Computed values

As measured, unstrained WS2 (P63/mmc) has a volume of 17.68 Å³/atom (diffraction). Within rVV10, tungstenite (WS2) (space group P63/mmc, no. 194) (+3% biaxial strain in the (0001) plane) is found to have a volume of 19.5 Å³ per atom.
ZrCr3N4 (space group Cmmm, no. 65) was studied in DFT-PBE, where its volume equals 9.9 Å³ per atom.
TiNiCu (space group I4mm) was studied in vdW-DF2, where its volume equals 13.8 Å³ per atom.
MgZnF4 (space group P-421m, no. 113) (+2% biaxial strain in the (001) plane) was studied in DFT-PBE, where its volume equals 12.1 Å³ per atom.